First-principles data

- MoWS2Se2 in Cm: PET-OMAD-S+D3(BJ) (machine-learned potential) volume per atom 17.6 Å³/atom
- cubic barium stannate: PBE volume per atom 14.5 Å³/atom; vs experimental value: volume 13.87 Å³/atom (diffraction)
- SnGaPt6 in P4/mmm, indium-for-tin substitution, 1 in 4: optB88-vdW mean density of states in a window of roughly ±0.4 eV centred on E_F 0.512 states/eV per atom
- BiAs (bismuth arsenide) in C2/m, (100) slab, 10.8 Å film: PBEsol average nearest-neighbor distance 2.704 angstrom, z_max − z_min of the slab's atomic positions 8.920 angstrom, shortest interatomic distance 2.610 angstrom